Calculated properties

## TaIr12In3B2 (space group P-4m2)
r²SCAN results
volume per atom: 14.5 Å³ per atom

## Cr2Ru3Al (space group #164)
r²SCAN results
largest site-resolved magnetic moment: 2.15 μ_B
Js: 0.00 T
abs((N_↑ − N_↓)/(N_↑ + N_↓)) at EF: 0.00 %
energy by which FM order is favored over the best competing order: -64 meV per magnetic atom

## CaCu3CoGe2TaO12 (space group #2)
HSE06 results
heat of formation: -1.69 eV atom⁻¹

## CsK2CuGe4 (space group #62)
r²SCAN results
volume per atom: 29.6 Å³ per atom

## NaFe3Ni4Sb4 (space group #215)
r²SCAN results
volume per atom: 17.2 Å³ per atom

## CrZn3P4 (space group #1)
r²SCAN+rVV10 results
volume per atom: 16.2 Å³ per atom

## Ca3Fe4Sn13 (space group #223)
LDA results
crystallographic density Dx: 7.47 g/cm3
energy relative to competing phases: 42 meV/atom
DOS at EF: 0.59 per eV per atom

## Fe3RhO6 (space group #146)
r²SCAN+U results
shear modulus G: 84 GPa
E: 224 GPa

## Li2NiMo3N6 (space group #182)
r²SCAN results
volume per atom: 9.3 Å³ per atom

## Rb2W2O3(O2)4·3H2O (space group #2), (101) slab
r²SCAN results
surface formation energy: 0.18 J/m^2

## AgPt2O2 (space group #74)
r²SCAN results
crystallographic density Dx: 12.15 g/cm3
E_coh per atom: 4.34 eV atom⁻¹
DOS at EF: 0.378 per eV per atom

## Mn2Fe3Al3 (space group #71)
r²SCAN results
volume per atom: 13.1 Å³ per atom

## Si6B7P7H36 (space group P2)
r²SCAN results
crystallographic density Dx: 0.61 g/cm3
energy relative to competing phases: 35 meV/atom
E_coh per atom: 3.30 eV atom⁻¹

## VMo (space group #227), (110) slab
r²SCAN results
work function Φ: 4.68 eV

## Mn2VO4 (space group #8)
r²SCAN+U results
net magnetization: 0.00 μB per atom

## PbMg2O4 (space group #160)
HSE06 results
calculated smallest direct band-gap energy Eg,dir: 1.57 eV

## CaCoN (space group #131), (101) slab
PBEsol results
work function Φ: 3.05 eV

## W5Si (space group P4/nmm)
r²SCAN results
crystallographic density Dx: 17.15 g/cm3
energy relative to competing phases: 2 meV/atom
E_coh per atom: 7.49 eV atom⁻¹
DOS at EF: 0.33 per eV per atom

## Li2CoO2 (space group #137)
r²SCAN+U results
net magnetization: 0.00 μB per atom

## Sc2ZrFe4Ru2Sb3 (space group #139)
PBEsol results
heat of formation: -0.38 eV atom⁻¹

## In2B (space group #191)
r²SCAN results
calculated energy band gap: 0.00 eV

## YBiCoO6 (space group #33)
r²SCAN+U+rVV10 results
net magnetization: 0.00 μB per atom

## FeO2 (iron dioxide) (space group #122)
r²SCAN+U results
net magnetization: 0.00 μB per atom

## SrSc2O4 (strontium scandate) (space group #11)
r²SCAN results
heat of formation: -3.62 eV atom⁻¹

## SrNiO2 (space group Pmmn)
r²SCAN+U results
volume per atom: 13.2 Å³ per atom
measured: SrNiO2 (Cmcm): volume 14.34 Å³/atom (diffraction)

## LiInAlSi2N5 (space group #4)
HSE06 results
volume per atom: 10.7 Å³ per atom

## Ca(ClO4)2 (calcium perchlorate) (space group #147)
r²SCAN results
bulk elastic modulus: 13 GPa

## TlFeO2 (space group #4)
r²SCAN results
crystallographic density Dx: 6.48 g/cm3
energy relative to competing phases: 25 meV/atom
E_coh per atom: 4.44 eV atom⁻¹

## FeMoO3 (space group #12)
r²SCAN+U, by a search for non-collinear orders results
net magnetisation with non-collinear spins allowed: 0.00 μB per formula unit

## Bi2ZnTiO6 (bismuth zinc titanate) (space group #143)
r²SCAN+D4 results
crystallographic density Dx: 7.24 g/cm3
energy relative to competing phases: 136 meV/atom

## Ta2WO7 (space group P21)
r²SCAN+rVV10 results
heat of formation: -2.77 eV atom⁻¹

## LaMg2GaO5 (space group I4/mcm)
r²SCAN results
heat of formation: -2.79 eV atom⁻¹